Simulation summary

rhombohedral La2NiCoO6 in R-3, #148 was studied in r2SCAN, where its volume equals 11.3 A^3/atom.

Within r2SCAN+rVV10, CsGeBi in P63mc is found to have a magnetization M of 0.00 μB/atom.

Within r2SCAN+U, rhombohedral Li2MgMnF6 in R3, #146 (remark: the magnetic order is undecided) is found to have a largest local moment of 4.23 μ_B, a magnetization of 0.56 T and an energy of the lowest non-ferromagnetic order relative to the ferromagnetic state of 0.0 meV per magnetic atom.

cubic PbHfF6 in Fm-3m, #225 was studied in r2SCAN, where its formation energy equals -3.48 eV/atom.

orthorhombic Tl2PtSe2 in Pbam, #55 was studied in r2SCAN, where its volume equals 26.5 A^3/atom.

Within PBE, cubic LiYbH3 in Pm-3m, #221 is found to have a crystallographic density D_x of 6.61 g cm⁻³, a ΔE vs. competing phases of 50 meV atom⁻¹, an atomisation energy per atom of 2.48 eV/atom and a DOS at E_F of 0.18 per eV per atom.

Within HSE06, trigonal KSF in P-3m1, #164 is found to have a theoretical smallest direct gap of 9.69 eV, a crystallographic density D_x of 2.90 g cm⁻³ and a ΔE vs. competing phases of 12 meV atom⁻¹. As measured, K2SiF6 (Fm-3m) has an optical gap of 9.6 eV (powder, 7.3 K, exciton peak in synchrotron VUV luminescence excitation spectrum). As measured, K2SiF6 (cubic, Fm-3m) has a density of 2.66 g/cm³.

cubic cesium hexaiodozirconate was studied in HSE06, where its theoretical smallest direct gap equals 2.61 eV.

Within r2SCAN, Ce2Ni7Al3 in Cmmm is found to have a volume of 14.5 A^3/atom.

Within HSE06, orthorhombic LaYAl2O6 in Imm2, #44 is found to have a formation energy of -3.43 eV/atom.

Within r2SCAN+U, rhombohedral MnMo2O7 in R-3m, #166 is found to have a volume of 22.0 A^3/atom.

hexagonal LiScCrSe3 in P6_322, #182 was studied in r2SCAN+rVV10, where its volume equals 19.7 A^3/atom.

Within r2SCAN+rVV10, CrSbTe in P21/c is found to have a crystallographic density D_x of 6.68 g cm⁻³, an atomisation energy per atom of 3.26 eV/atom and a DOS at E_F of 0.067 per eV per atom.

Within PBE, tetragonal silicon dicarbodiimide in P-4n2, #118 is found to have a crystallographic density D_x of 1.27 g cm⁻³ and an atomisation energy per atom of 6.08 eV/atom.

Within PBEsol, tetragonal Pr2Fe3Co6Si9 in I4/mmm, #139 (remark: 4f moments left out; the magnetic order is undecided) is found to have a largest local moment of 0.42 μ_B, a magnetization of 0.08 T, a modulus of the electron spin polarization P(E_F) of 28 % and an energy of the lowest non-ferromagnetic order relative to the ferromagnetic state of 0.0 meV per magnetic atom.

CsTl2I4 in I4/mmm was studied in r2SCAN+rVV10, where its magnetization M equals 0.00 μB/atom.